Calculated properties

Al3UMo4O20 in P-1; r2SCAN+U; bulk elastic modulus: 32 GPa
Pt2PdCo in R3m; r2SCAN; maximum local moment m_max: 2.24 μB; saturation magnetic polarisation Js: 0.61 T; absolute DOS spin polarization at EF: 49 %; E(lowest non-FM order) − E(FM): 6 meV per magnetic atom
RuDySi in Pnma; r2SCAN (remark: 4f levels left out); calculated Eg: 0.00 eV
Zr6C5As2 in P-3m1; r2SCAN; total magnetic moment per atom: 0.00 μB per atom
Mg3Cs2S4 in Ibam, (001) slab; r2SCAN+rVV10; surface energy per unit area: 0.37 J/m2
KYbP2O7·2H2O in P21/c; r2SCAN (remark: with most of the surface rearranged); elongation of the Wulff shape: 1.03; equilibrium morphology flatness: 1.15; proportion of the equilibrium particle surface occupied by the dominant facet type: 61 %; weighted surface energy of the Wulff shape: 0.44 J/m2; 5 nm particle formation energy: -2.131 eV atom⁻¹; sphericity Ψ of the equilibrium particle shape: 0.81
tongbaite (chrome carbide); r2SCAN; bulk elastic modulus: 233 GPa [measured: bulk modulus = 319 GPa (polycrystal, ultrasonic interferometry)]
Ba2WO2N2 in P21/c; HSE06; calculated Eg: 4.12 eV
Nb2KO5 in C2/m; r2SCAN; density: 4.73 g cm⁻³; decomposition energy (negative if stable): 61 meV/atom; cohesive energy: 6.21 eV atom⁻¹; Fermi-level density of states: 0.08 per eV per atom
Ni2ThY2 in C2/m; r2SCAN; density: 7.69 g cm⁻³; decomposition energy (negative if stable): 9 meV/atom; cohesive energy: 5.01 eV atom⁻¹; Fermi-level density of states: 0.77 per eV per atom
Tl4Rb3I7 in R3; r2SCAN; total magnetic moment per atom: 0.00 μB per atom
Ti6N5 in C2/m; r2SCAN; ΔEf: -1.85 eV atom⁻¹
Nb3Ti2S2 in I4/mmm; r2SCAN; ΔEf: -0.88 eV atom⁻¹
Ir6Sr2KSi2As4 in I4/mmm; r2SCAN; weighted surface energy of the Wulff shape: 0.64 J/m2; proportion of the equilibrium particle surface occupied by the dominant facet type: 54 %; equilibrium morphology flatness: 2.96; elongation of the Wulff shape: 1; sphericity Ψ of the equilibrium particle shape: 0.77; 5 nm particle formation energy: -0.574 eV atom⁻¹
Rb2ZnI4 in P21/m, (10-1) surface; r2SCAN; surface energy per unit area: 0.08 J/m2
Cu2PtSi3 in P63/mmc; r2SCAN; V/N: 13.9 Å3/atom
Zn2Ni20MoB6 in Imm2, (011) slab; RPBE; hydrogen adsorption energy calculated with the RPBE functional: -0.52 eV; RPBE Ead(OH): -0.35 eV; RPBE adsorption energy difference ΔE_H − ΔE_OH: -0.17 eV
Zr7C4N2S2 in P-3m1; r2SCAN; V/N: 14.5 Å3/atom
Sn7InCd7Ag16GdTe16Se16 in Cmm2; r2SCAN+rVV10; V/N: 30.0 Å3/atom
Sn4In7Zn4MoSb15Br in P1, (10-1) slab; r2SCAN; surface energy per unit area: 0.49 J/m2
W2Ti3N6 in Cmmm; r2SCAN; total magnetic moment per atom: 0.00 μB per atom
wurtzite-derived zinc antimony nitride, (100) slab; r2SCAN+rVV10; surface energy per unit area: 1.42 J/m2
BaSnSeS in P21/c; HSE06; calculated Eg: 2.13 eV
AuBi5Ag6Cs12Cl36 in C2/m; HSE06; V/N: 32.5 Å3/atom